{"compound": "CoPt3Cu3", "space_group": "Imm2", "system": "+0.75% biaxial strain in the (001) plane", "method": "DFT-PBEsol", "volume [Å³ per atom]": 13}
{"compound": "cubic K₃ScF₆", "space_group": "Fm3̄m, no. 225", "method": "PET-OMat-S (machine-learned potential)", "volume [Å³ per atom]": 19}
{"compound": "ZrSi₂C₃", "space_group": "P3m1, no. 156", "method": "DFT-PBE", "volume [Å³ per atom]": 12}
{"compound": "TaNbP2", "space_group": "Pmm2", "system": "-0.5% biaxial strain in the (010) plane", "method": "DFT-r2SCAN", "volume [Å³ per atom]": 16}
{"compound": "AuHgPb₈", "space_group": "C222, no. 21", "system": "biaxially strained by -1.5% in the (010) plane", "method": "MACE-MPA-0 (machine-learned potential)", "volume [Å³ per atom]": 31}
{"compound": "ordered GaP₀.₈₇₅As₀.₁₂₅", "space_group": "R3, no. 146", "system": "biaxially strained by -1% in the (0001) plane", "method": "GFN1-xTB (tight binding)", "volume [Å³ per atom]": 21}
{"compound": "ordered Sn₀.₂₅Si₀.₇₅", "space_group": "R3m, no. 160", "system": "biaxially strained by +4.5% in the (0001) plane", "method": "DFT-PBEsol", "volume [Å³ per atom]": 25}
{"compound": "cubic germanium monosulfide", "space_group": "Fm3̄m, no. 225", "method": "PW91", "volume [Å³ per atom]": 20, "experiment": "GeS (Pnma): volume 20.54 Å³/atom (diffraction)"}
{"compound": "Hf₂Ni₂GeSi", "space_group": "Pmn2₁, no. 31", "method": "MACE-MPA-0 (machine-learned potential)", "volume [Å³ per atom]": 15}
{"compound": "strontium titanate", "space_group": "Amm2, no. 38", "system": "uniaxially strained by -1.5% along [001]", "method": "DFT-PBE", "volume [Å³ per atom]": 12, "experiment": "unstrained SrTiO3 (Pm-3m): volume 11.91 Å³/atom (diffraction)"}
{"compound": "Zn₂AsBr", "space_group": "P2, no. 3", "method": "PET-MAD-S 1.6+D3(BJ) (machine-learned potential)", "volume [Å³ per atom]": 23}
{"compound": "ordered Zr₀.₅Ti₀.₅Si₂", "space_group": "Amm2, no. 38", "method": "SevenNet-0 (machine-learned potential)", "volume [Å³ per atom]": 16}
{"compound": "potassium cobalt fluoride", "space_group": "P4/mmm, no. 123", "method": "DFT-r2SCAN", "volume [Å³ per atom]": 13, "experiment": "KCoF3 (Pm-3m): volume 13.49 Å³/atom (diffraction)"}
{"compound": "TaInAs", "space_group": "C2, no. 5", "method": "DFT-PBE", "volume [Å³ per atom]": 20}
{"compound": "PbSi₄C₅", "space_group": "I4̄, no. 82", "method": "PBE+D3(BJ)", "volume [Å³ per atom]": 12}
{"compound": "InGa₂P₂As", "space_group": "Cm, no. 8", "method": "PET-MAD-S 1.6 (machine-learned potential)", "volume [Å³ per atom]": 23}
{"compound": "HgCdSeTe", "space_group": "R3m", "method": "DFT-PBE", "volume [Å³ per atom]": 34}
{"compound": "SnAg₂Cu", "space_group": "Fm3̄m, no. 225", "system": "at 12 gigapascals", "method": "DFT-PBE", "volume [Å³ per atom]": 16}
{"compound": "fluorite hafnium dihydride", "space_group": "Fm3̄m, no. 225", "method": "DFT-PBEsol", "volume [Å³ per atom]": 9, "experiment": "HfH2 (I4/mmm): volume 8.77 Å³/atom (diffraction)"}
{"compound": "Nb2AsP", "space_group": "Imm2", "method": "optB88-vdW", "volume [Å³ per atom]": 17}
{"compound": "SbGaAs₂", "space_group": "Cm, no. 8", "method": "DFT-PBEsol", "volume [Å³ per atom]": 26}
{"compound": "wolframite-type MgWO4", "space_group": "P2/c", "system": "-0.8% biaxial strain in the (100) plane", "method": "AM05", "volume [Å³ per atom]": 11, "experiment": "unstrained MgWO4 (P2/c): volume 10.98 Å³/atom (diffraction)"}
{"compound": "Cr₂NbN₃", "space_group": "Immm, no. 71", "method": "MACE-MPA-0 (machine-learned potential)", "volume [Å³ per atom]": 9}
{"compound": "MgSnN2", "space_group": "P3m1", "method": "DFT (LDA)", "volume [Å³ per atom]": 14}
{"compound": "ZrSiC2", "space_group": "P63mc", "system": "+1.5% biaxial strain in the (0001) plane", "method": "DFT-PBE", "volume [Å³ per atom]": 14}
{"compound": "NiMnO₃", "space_group": "R3, no. 146", "method": "PET-OMat-S (machine-learned potential)", "volume [Å³ per atom]": 10}
{"compound": "ZrWN₂", "space_group": "P6̄, no. 174", "system": "biaxially strained by -1% in the (101̄0) plane", "method": "AM05", "volume [Å³ per atom]": 11}
{"compound": "alpha-tin", "method": "RPBE", "volume [Å³ per atom]": 38, "experiment": "volume 34.19 Å³/atom (diffraction)"}
{"compound": "K₂Na₂OBr₂", "space_group": "I4/mmm, no. 139", "method": "DFT-PBE", "volume [Å³ per atom]": 30}
{"compound": "MnPbS₂", "space_group": "C2/m, no. 12", "method": "PET-OMat-S (machine-learned potential)", "volume [Å³ per atom]": 22}
{"compound": "Al₂PN", "space_group": "P4̄m2, no. 115", "method": "DFT (LDA)", "volume [Å³ per atom]": 15}
{"compound": "InAlPAs", "space_group": "P3m1, no. 156", "method": "MACE-MPA-0 (machine-learned potential)", "volume [Å³ per atom]": 25}